Formula; Space group; experiment; Method; Average volume per atom [Å³/atom]
monoclinic HgGa2Se4; C2; -; r2SCAN; 26.2
orthorhombic CsSbWO6; Imma; -; PBEsol; 15.3
orthorhombic MnCoSi; Pnma; volume = 12.27 Å³/atom (diffraction); PET-OMat-S (machine-learned potential); 11.9
tetragonal B3P2As; I-4m2; -; PBEsol; 12.2
Ba3SiO5; I4/mcm; volume = 16.62 Å³/atom (diffraction); MACE-MPA-0+D3(BJ) (machine-learned potential); 17.0
orthorhombic PdPtSi2; Pmc21; -; PBEsol; 14.7
wurtzite SiC; -; volume = 10.34 Å³/atom (diffraction); PBE; 10.5
In3PAsSb; Cm; -; PET-OMAD-S (machine-learned potential); 29.1
CdCl2-type NiCl2; R-3m; volume = 20.31 Å³/atom (diffraction); PBE+D3(BJ); 19.7
orthorhombic ordered PdSi0.5Ge0.5; Pmc21; -; PBEsol; 15.2
trigonal Sn2CSi9; P3; -; PBE; 20.2
monoclinic Si4C2SnGe; Pm; -; MACE-MPA-0 (machine-learned potential); 16.8
monoclinic Ta2TiVB4; P2/m; -; PBEsol; 11.1
Rb2SiF6; Fm-3m; -; PBE; 17.9
monoclinic Zr2GeSi3N8; Pm; -; PW91; 12.9
rhombohedral CuZn; R-3m; CuZn (Pm-3m): volume = 12.77 Å³/atom (diffraction); r2SCAN; 12.5
monoclinic ScInAlN3; Cm; -; MACE-MPA-0 (machine-learned potential); 13.6
tetragonal ordered Mg0.5Cd0.5O; P-4m2; -; PBE+D3(BJ); 14.1
GeSnO4; Pmmm; -; SevenNet-0 (machine-learned potential); 11.2
orthorhombic WRu; Amm2; -; r2SCAN; 14.9
HfZr2TiO8; I-4; -; PBEsol; 10.8
MnP-type ZrTe; Pnma; volume = 24.20 Å³/atom (293 K, diffraction); PBE; 24.8
cubic VFeSb; -; -; MACE-MPA-0 (machine-learned potential); 16.2
In2Ga2S3Se; Pm; -; PBEsol; 21.8
orthorhombic ordered ThSi0.5Ge0.5; Pmc21; -; PET-MAD-S 1.6 (machine-learned potential); 24.2
tetragonal Pb2HfTiO6; P4mm; -; LDA+U; 12.9
zinc-blende Si0.5Ge0.5; -; -; GFN1-xTB (tight binding); 23.1
orthorhombic Cs3V2CrF12; Amm2; -; PBEsol; 17.2
ZrGeTe4; Cmc21; volume = 29.04 Å³/atom (150 K, diffraction); r2SCAN; 31.4
zinc-blende AlP; F-43m; -; revPBE+D3(BJ); 19.9
hexagonal La2O3; P-3m1; La2O3 (Ia-3): volume = 18.62 Å³/atom (diffraction); vdW-DF2; 17.8
rhombohedral Hf3Si3N8; R3; -; PET-OMat-S (machine-learned potential); 11.8